First-principles data

[MACE-MPA-0 (machine-learned potential)] monoclinic PbZrTeSe6 (#8): V/N = 30 A^3/atom
[hybrid DFT (HSE06)] monoclinic GaV5 (#10): V/N = 13 A^3/atom
[DFT (r2SCAN)] Sc3Zn4Si2 (P-62m): V/N = 16 A^3/atom
[WC] triclinic CdB2ZrS3O3 (#1): V/N = 16 A^3/atom
[r²SCAN+D3(BJ)] monoclinic Pt2TiSe5Te (#8), P = 1.5 GPa: V/N = 22 A^3/atom
[DFT (r2SCAN)] tetragonal Al6GaBN8 (#115), ε_biax = -1% in the (001) plane: V/N = 10 A^3/atom
[CHGNet 0.3.0 (machine-learned potential)] monoclinic NiCo2Ru2 (#10), ε_biax = -2% in the (001) plane: V/N = 12 A^3/atom
[rVV10] rhombohedral MoLi2Br6 (#148): V/N = 25 A^3/atom
[r²SCAN-L] tetragonal MgBaO2 (#129): V/N = 15 A^3/atom
[OFR2] ZnV2O6 (Amm2), at 2 GPa: V/N = 14 A^3/atom; vs experiment: ZnV2O6 (C2) at ambient pressure: volume = 11.07 Å³/atom (diffraction)
[DFT (r2SCAN)] rhombohedral Bi2CdK4 (#166): V/N = 47 A^3/atom
[rev-vdW-DF2] tetragonal In3CuSb2Te2 (#115), uniaxial strain ∥ [100]: -1%: V/N = 34 A^3/atom
[DFT (r2SCAN)] HgZn2Te3 (P3m1): V/N = 31 A^3/atom
[OFR2] orthorhombic Al3RhRu3Nb (#38): V/N = 14 A^3/atom
[LAK] MgAlIn2 (I-4m2), -3% biaxial strain in the (001) plane: V/N = 22 A^3/atom
[DFT-PBEsol] cubic InAgLi2 (#216): V/N = 17 A^3/atom; vs experiment: volume = 17.74 Å³/atom (diffraction)
[GFN1-xTB (tight binding)] orthorhombic SnSi5C6 (#21): V/N = 12 A^3/atom
[hybrid DFT (HSE06)] cubic CsGeBr3 (#221): V/N = 35 A^3/atom
[DFT-PBEsol] rhombohedral Ag3K2RbSb2 (#166): V/N = 30 A^3/atom
[DFT (r2SCAN)] cubic Ni5Ta (#216), uniaxial strain ∥ [111]: -1.2%: V/N = 11 A^3/atom
[DFT-PBEsol] rhombohedral V3C2 (#167): V/N = 10 A^3/atom
[AM05] CsRbK4Te2H2 (I4/mmm): V/N = 33 A^3/atom
[PET-OMat-S (machine-learned potential)] rhombohedral Zr3N2 (#166), P = 1.5 GPa: V/N = 14 A^3/atom
[DFT-PBEsol] 4H-Ge (#194), uniaxial strain ∥ [11-20]: -0.8%: V/N = 23 A^3/atom; vs experiment: unstrained Ge (Fd-3m): volume = 22.64 Å³/atom (298 K, diffraction)